BiW2S4Cl2F (P1) / r²SCAN / volume: 23.2 Å³/atom
Nb4 S2 Tl1 (I4/mmm) / r²SCAN / volume: 19.7 Å³/atom
C7 O1 Th8 (Fm-3m) / r²SCAN / volume: 19.0 Å³/atom
Ga2 Mg3 O18 Te4 (P321) / r²SCAN / volume: 10.9 Å³/atom
K2 Mn1 Pt9 Si5 (C2) / GGA-PBEsol / volume: 18.4 Å³/atom
chalcopyrite-type CuPN2 / r²SCAN / volume: 9.5 Å³/atom
Al2 Mg1 S2 Te2 (P-3m1) / r2SCAN+rVV10 / volume: 26.1 Å³/atom
Ag2 B4 O7 (P31m), NM calculation / r²SCAN / volume: 11.2 Å³/atom
O13 Sr5 V3 (P-6) / r²SCAN / volume: 15.6 Å³/atom
K3 Po1 Sc3 Se5 (Cm) / r²SCAN / volume: 27.5 Å³/atom
Hf2TaC2Te (P-3m1) / r²SCAN / volume: 15.3 Å³/atom
Ni3InGa2 (P6/mmm) / r²SCAN / volume: 14.8 Å³/atom
Ca1 Hf2 N4 Sc1 (R-3m) / r²SCAN / volume: 12.2 Å³/atom
N1 O47 Si15 Ta1 Ti8 (P1) / r2SCANh / volume: 11.7 Å³/atom
Mg2MnN2 (Ibca) / r2SCAN+rVV10 / volume: 11.9 Å³/atom
K1 Na1 O5 Si2 (P-1) / r2SCAN+rVV10 / volume: 14.0 Å³/atom; vs experiment: K1 Na1 O5 Si2 (P21/c): volume = 14.52 Å³/atom (diffraction)
O17 Sr9 Ti4 (I4/mmm) / r²SCAN / volume: 13.9 Å³/atom
B2 Cd3 O6 (Pnnm) / HSE / volume: 11.8 Å³/atom; vs experiment: volume = 11.70 Å³/atom (290 K, diffraction)
BaLaAsO (P21/c) / HSE06+D3 / volume: 25.4 Å³/atom
F6 K3 Sc1 (Ia-3) / r²SCAN / volume: 18.5 Å³/atom
Be1 Mg1 Na1 Sc1 Se5 Zn1 (P1) / r²SCAN / volume: 21.4 Å³/atom
Cu3 Nd1 S1 Se2 (Pnma) / HSE06+D3 / volume: 18.2 Å³/atom
CsAg2Se2 (I4/mmm) / r²SCAN / volume: 28.1 Å³/atom
Cl1 F2 Gd2 O3 Y1 (P-3m1) / r2SCAN+rVV10 / volume: 15.5 Å³/atom
Cu3 Li1 O6 Ti2 (C2/m) / vdW-DF-cx / volume: 11.0 Å³/atom
P2 Si1 Zn1 (Pna2_1) / r²SCAN / volume: 18.9 Å³/atom
C4 Ga2 Sb3 Ti8 (R3m) / r²SCAN / volume: 17.0 Å³/atom
C4 Ta3 V1 (Pm-3m) / r²SCAN / volume: 10.8 Å³/atom
Mo1 Nb1 O4 (P-1) / r²SCAN / volume: 11.4 Å³/atom
Ba1 N2 Si1 (Cmce) / r2SCAN+rVV10 / volume: 15.1 Å³/atom; vs experiment: volume = 15.09 Å³/atom (150 K, diffraction)
Ba3 Ca1 Pt8 U4 (Cmm2) / r²SCAN / volume: 25.7 Å³/atom
MgTi4N5 (I4/m) / r²SCAN / volume: 9.5 Å³/atom